DFT results

formula & space group & system & functional & remark & result & expt. \\
\hline
Nb4MoSi3 & C2/c & neutral Mo vacancy, 32-atom cell & DFT (PBEsol) & - & density of states within about 0.4 eV of the Fermi level 0.610 states/eV per atom & - \\
MnNi2Zn & I4/mmm & - & PET-OMat-S (machine-learned potential) & - & elastic constant C44 114.5 GPa; Poisson's ratio (Hill average) 0.315; longitudinal speed of sound in a polycrystal 5.218 km/s; transverse speed of sound in a polycrystal 2.712 km/s; elastic Debye temperature 395.2 K & - \\
Si$_7$C$_5$Ge$_2$ & Imm2 & - & GFN1-xTB (tight binding) & - & density of states within about 0.4 eV of the Fermi level 0.134 states/eV per atom & - \\
Zr$_3$S$_5$Te & P31m & - & HSE06+D3 & - & computed band gap 1.40 eV & - \\
AuBi & Fm$\bar{3}$m & (110) slab, 14.4 Å slab & DFT (PBEsol) & - & density of states within about 0.2 eV of the Fermi level 0.502 states/eV per atom & - \\
CdAlCl$_4$ & P$\bar{1}$ & ultrathin sheet, layer count 2 & HSE06+D3 & - & mean electron mass 0.83 m_e & - \\
Zr$_2$Ge & P$\bar{6}$2m & (10$\bar{1}$0) slab, 19.2 Å slab & DFT (PBEsol) & - & work function 3.72 eV & - \\
Fe$_3$Co$_2$Ni & P4mm & (110) slab, 3.5 Å slab & DFT (r2SCAN) & - & density of states within about 0.2 eV of the Fermi level 0.727 states/eV per atom; spin polarisation near the Fermi level -61.32 %; largest spin moment on one atom 3.084 μB & - \\
Mg6Ir2Rh & P-3m1 & - & DFT (r2SCAN) & - & lattice constant a 4.488 Å; lattice constant c 8.423 Å; density 7.156 g/cm³; mean distance to the nearest neighbour 2.628 Å; shortest distance between two atoms 2.505 Å & - \\
ordered Cu$_2$Te$_{0.5}$Se$_{2.5}$ & Pmmn & Sb$_\text{Se}$ (next to 4 Cu), substituted fraction x = 1/20 & DFT (PBEsol) & - & substitution energy 0.83 eV & - \\
Ag$_3$In & I4/mmm & (100) slab, 8.3 Å slab & optB88-vdW & - & computed band gap 0.00 eV & - \\
LiAg$_4$Cu & Amm2 & - & PET-MAD-S 1.6 (machine-learned potential) & - & volume 16.0 Å³/atom & - \\
TaPd$_6$Zn & P4/mmm & Va$_\text{Pd}^{×}$ (next to 8 Pd and 4 Zn), supercell of 32 atoms & hybrid DFT (HSE06) & - & density of states within about 0.4 eV of the Fermi level 0.219 states/eV per atom & - \\
Pb3SSeTe & P3m1 & As substituting for Se (site 2 of 2), 1 in 6 & DFT (r2SCAN) & - & lattice constant a 4.388 Å; lattice constant c 21.54 Å; mean distance from the doped site to its 6 nearest neighbours 2.999 Å; change in volume per atom -0.766 % & - \\
theta-TaN & P-6m2 & Ba substituting for Ta, 1 in 18 & r²SCAN+SOC & - & density of states within about 0.4 eV of the Fermi level 0.180 states/eV per atom & - \\
SnZrBr$_6$ & C2/m & ultrathin sheet, 1-layer & rVV10 & - & cleavage energy 0.26 J/m2 & - \\
CaLaPTe & R3m & - & DFT (PBEsol) & - & volume 28.9 Å³/atom & - \\
LiZnBO$_3$ & P$\bar{1}$ & Ge$_\text{B}$ (site 2 of 2), substituted fraction x = 1/8 & DFT (PBEsol) & - & net spin moment of the cell 1 μB; largest spin moment on one atom 0.127 μB & - \\
ordered V$_2$NbMo$_{0.5}$W$_{0.5}$Te$_8$ & Amm2 & - & hybrid DFT (HSE06) & doubtful: it includes the strain energy of another functional's geometry & energy of formation -0.41 eV/atom & - \\
Pb$_3$SnSe$_4$ & I4/mmm & Va$_\text{Se}^{×}$ (next to 5 Pb and 1 Sn), supercell of 32 atoms & SCAN+rVV10 & - & computed gap between filled and empty levels 0.000 eV & - \\
Mo$_2$As$_3$ & C2/m & - & DFT (r2SCAN) & - & lattice constant a 13.41 Å; lattice constant b 3.275 Å; lattice constant c 9.664 Å; density 7.936 g/cm³; mean distance to the nearest neighbour 2.509 Å; β of the conventional cell 124.7 ° & b = 3.235, c = 9.643 Å (quoted from ICSD 43184, on the paper's own axes) \\
H4Pb2CuO4Cl2 & P4mm & - & DFT (PBEsol) & - & largest spin moment on one atom 0.603 μB & - \\
Sc$_5$Fe$_2$Cu & Fmmm & Va$_\text{Fe}^{×}$, 32-site supercell, all Δμ = 0 relative to the elemental phases & DFT (r2SCAN) & doubtful: the cells may be in different spin or electronic states, so their differences needn't come from the stated change & defect formation energy -0.28 eV & - \\
TiP-type MoC & - & Ti$_\text{Mo}$ (site 1 of 2), substituted fraction x = 1/16 & DFT (PBEsol) & - & substitution energy 0.41 eV & - \\